DFT results

| compound | space group | case | experiment | functional | result |
|---|---|---|---|---|---|
| orthorhombic BaSi2 | - | - | volume = 29.03 Å³/atom (diffraction) | GGA-PBE | volume 29.5 Å³ per atom |
| GeSi2N4 | R3m, No. 160 | +2.4% biaxial strain in the (11-20) plane | - | HSE06@PBE | theoretical energy gap 3.67 eV |